First-principles data

DFT (LDA) gives ScYPtGa (space group Amm2, #38) a volume of 19.8 A^3/atom.

r2SCAN+rVV10 gives In4Al2PSb5 (space group P3m1, #156) a volume of 31.2 A^3/atom.

DFT (PBEsol) gives SrCaPtZn (space group F-43m) a volume of 23.3 A^3/atom.

DFT (PBEsol) gives HfZrCN (space group P4/mmm, #123) a volume of 12.0 A^3/atom.

HSEsol+SOC predicts that strontium stannate (space group R-3, #148) has a volume of 14.3 A^3/atom. Measurements on SrSnO3 (Pnma) find a volume of 13.13 Å³/atom (diffraction).

BEEF-vdW predicts that Hf2SnS3Se3 (space group P3m1, #156) (+3% biaxial strain in the (0001) plane) has a volume of 27.4 A^3/atom.

hybrid DFT (HSE06) gives NaCd2InSe4 (space group I-42m, #121) a volume of 29.8 A^3/atom.

vdW-DF3-opt1 gives ordered Hf0.5Zr0.5RuSb (space group P-4m2, #115) (-1.2% uniaxial strain along [110]) a volume of 20.5 A^3/atom.

DFT (PBEsol) gives La3Tl3Se2STe3 (space group Cm, #8) a volume of 32.9 A^3/atom.

hybrid DFT (HSE06) predicts that La2TeSeF2 (space group Amm2, #38) has a volume of 22.7 A^3/atom.

rev-vdW-DF2 predicts that WC-type zirconium monotelluride (+2.4% biaxial strain in the (10-10) plane) has a volume of 24.5 A^3/atom. Experiment gives unstrained ZrTe (P-6m2) a volume of 23.63 Å³/atom (diffraction).

DFT (r2SCAN) gives boron phosphide (space group P6_3/mmc, #194) a volume of 10.3 A^3/atom. Experimentally, BP (F-43m) has a volume of 11.77 Å³/atom (diffraction).

r2SCAN+D3(BJ) predicts that Ag5Sn (space group P-62m) (+2% biaxial strain in the (0001) plane) has a volume of 18.2 A^3/atom.

EAM (force field) gives AgAl3 (space group P4/nmm, #129) a volume of 16.6 A^3/atom.

hybrid DFT (HSE06) gives WPt2Ni (space group Pmmm, #47) a volume of 14.0 A^3/atom.

OFR2 gives zinc-blende magnesium sulfide a volume of 22.2 A^3/atom. When MgS (Fm-3m) is measured, the volume is 17.61 Å³/atom (diffraction).